{"compound": "rhombohedral Ni₃Tl₂SeS", "space_group": "#160", "system": "using the Pd₃Tl₂SeS cell parameters", "method": "DFT (PBEsol)", "calculated band gap Eg [eV]": 0.00}
{"compound": "trigonal Cs₂ReF₆", "space_group": "#164", "system": "-1.5% biaxial strain parallel to (0001)", "method": "DFT (r2SCAN)", "unit cell dimension a [Å]": 6.202, "lattice parameter c [Å]": 5.031, "theoretical density [g/cc]": 5.609, "mean nearest-neighbour distance [Å]": 2.227, "shortest F–neighbor distance in the first coordination shell [Å]": 1.975, "longest F bond length in the first coordination shell [Å]": 1.975, "experiment": "unstrained Cs2ReF6 (trigonal, P-3m1): a = 6.32, c = 4.99 Å"}
{"compound": "orthorhombic Hf₃Co₂Pt₂Si₅", "space_group": "#25", "method": "DFT (r2SCAN)", "unit cell dimension a [Å]": 4.062, "cell parameter along the b axis [Å]": 8.151, "lattice parameter c [Å]": 5.965, "theoretical density [g/cc]": 9.955, "mean nearest-neighbour distance [Å]": 2.421}
{"compound": "tetragonal CO₂", "space_group": "#136", "system": "initial structure: P41212", "method": "rVV10", "remark": "doubtful: two programs disagree under rVV10", "average volume per atom [Å3/atom]": 14.0, "experiment": "CO2 (Pa-3): volume = 14.82 Å³/atom (150 K, diffraction)"}